tetragonal ordered Hg0.5Cd0.25Zn0.25S (I-42m) | r2SCAN with spin-orbit coupling | r2SCAN+SOC band gap 0.75 eV
(010)-oriented monoclinic Ta11OsSi24 surface (C2) | DFT-r2SCAN | E_surf 2.26 J/m^2
(100)-oriented monoclinic Pb2TeO5 surface (C2/c) | DFT-r2SCAN | E_vac − E_CBM (semilocal DFT) 3.04 eV | ionization potential (semilocal DFT) 5.74 eV
zircon-type YPO4 | DFT-HSE06 | cell volume per atom 12.0 A^3/atom; vs experiment: volume 11.90 Å³/atom (diffraction)
orthorhombic MgZrMo3O12 (Pna21) | HSEsol | calculated E_gap 5.07 eV
(101)-oriented tetragonal CdIn2SiAs4 surface (I-42m) | r2SCAN+rVV10 | E_surf 0.87 J/m^2
triclinic Pb16MnZr15O48 (P1) | DFT-r2SCAN | ρ_calc 7.98 g cm⁻³ | ΔE vs. competing phases 42 meV per atom | energy of cohesion 6.02 eV atom⁻¹
CuHg2InSe4 (Cm), (11-1) surface | r2SCAN+rVV10 | E_surf 0.35 J/m^2
rhombohedral Mg2P2Se6 (R-3) | HSE06+D3 | calculated lowest direct bandgap 3.00 eV | calculated band gap in the presence of spin-orbit coupling 2.98 eV | ρ_calc 4.33 g cm⁻³ | ΔE vs. competing phases -91 meV per atom
monoclinic ordered Hf0.5Zr0.5O2 (P21) | DFT-r2SCAN | G 97 GPa | Young modulus 251 GPa
Nb14S5 (Pnma), temperature: 1600 | PET-MAD | max(αa, αb, αc) − min(αa, αb, αc) for 300–1600 K (MD, universal ML potential) 5.1 ppm/K
(0001)-oriented trigonal Sr5Nb4O15 surface (P-3c1), atoms: as cut, against: water | r2SCAN+rVV10 | ionization potential (semilocal DFT) 3.85 eV | E_vac − E_CBM (semilocal DFT) 0.44 eV
LiGaO2 (Pna21), (010) surface, atoms: as cut, against: ZnO | HSE06, as a correction to r2SCAN | HSE06 depth of the valence band maximum below the vacuum level 7.24 eV | electron affinity (EA) from the HSE06 hybrid functional 2.15 eV
(10-2)-oriented monoclinic TiSe3 surface (P21/m) | r2SCAN+D4 | E_surf 0.26 J/m^2
tetragonal RbGa3 (I-4m2) | r2SCAN+rVV10 | G 30 GPa | Young modulus 72 GPa
orthorhombic Zn2TaN3 (Cmc21) | r2SCANh | calculated lowest direct bandgap 3.49 eV | calculated band gap in the presence of spin-orbit coupling 3.39 eV | ρ_calc 7.79 g cm⁻³ | ΔE vs. competing phases -108 meV per atom; vs experiment: Zn2TaN3 (alloy, P63mc): band gap 2.4 eV (film, UV-Vis absorption)